Calculated properties

compound & space group & system & experiment & theory & remark & result \\
\hline
3R-MoS2 & R3m & at 1 GPa & - & PBE+D3(BJ) & - & calculated minimum direct band gap 1.810 eV \\
AlGaInP$_3$ & Cm, No. 8 & P = 4 GPa & - & PBE & without LO-TO splitting & top zone-centre optical mode 442 cm-1 \\
Al$_3$As$_2$Sb & P3m1, No. 156 & under uniaxial strain of +1.5% in the [0001] direction, other dimensions fixed & - & PET-MAD-S 1.6 (machine-learned potential) & - & lowest q = 0 optical phonon frequency ν$_{opt}$ (minus sign if imaginary) 57.46 cm-1 \\
α-cristobalite-like CO2 & P41212 & - & - & PBE+D3 & doubtful: it includes the strain energy of another functional's geometry & energy difference ΔE with respect to the C2 phase 5.00 meV/atom \\
chalcopyrite copper aluminum disulfide & I-42d, No. 122 & uniaxial strain ∥ [100]: +1.5% & unstrained CuAlS2 (I-42d): density 3.45 g/cm³; unstrained CuAlS2 (chalcopyrite, I-42d): a = 5.323, c = 10.44 Å (298 K) & PBE & - & c-axis lattice parameter 10.51 angstrom; crystallographic density D$_x$ 3.384 g/cm^3; average nearest-neighbor distance 2.298 angstrom; minimum first-shell distance around Al 2.286 angstrom; longest Al–neighbour distance in the first coordination sphere 2.287 angstrom; ⟨ε$_⊥$⟩ -0.545 % \\
HgYCsSe$_3$ & Cmcm, No. 63 & (001)-plane biaxial strain: +2% & unstrained HgYCsSe3 (orthorhombic, Cmcm): band gap 2.54 eV (single crystal, (001) face, measured on (001) crystal face) & LDA & - & calculated band gap 1.29 eV \\
Cu$_3$AuOS & R3m, No. 160 & in the unit cell of AgCu$_3$OS & - & PBE & - & B$_0$ 56 GPa \\
Bi4S3Te3 & - & sheet & - & PBEsol & - & EA 5.08 eV \\
La3Ni4Si4 & Immm & - & a = 4.13, b = 4.176, c = 23.578 Å (X-ray diffraction, on the paper's own axes) & PBEsol & - & lattice constant a 4.072 angstrom; cell length b 4.145 angstrom; c-axis lattice parameter 23.38 angstrom; crystallographic density D$_x$ 6.429 g/cm^3; average nearest-neighbor distance 2.542 angstrom; minimum first-shell distance around Ni 2.329 angstrom \\
NaLi$_3$ & Fm-3m, No. 225 & - & - & SCAN & - & atomic volume 25.1 Å³ per atom \\
cubic perovskite potassium zinc fluoride & Pm-3m, No. 221 & - & - & WC & - & calculated minimum direct band gap 5.045 eV \\
AlB2-type NbB2 & P6/mmm & +0.5% uniaxial strain along [1-100] & - & PBE & - & electronic density of states near the Fermi level (within about 0.2 eV) 0.340 states/eV per atom; avg. Fermi velocity v$_F$ 8.142 10⁵ m/s; strain energy E$_s$ 0.382 meV/atom; σ$_{uniaxial}$ (tensile > 0) 2.551 GPa \\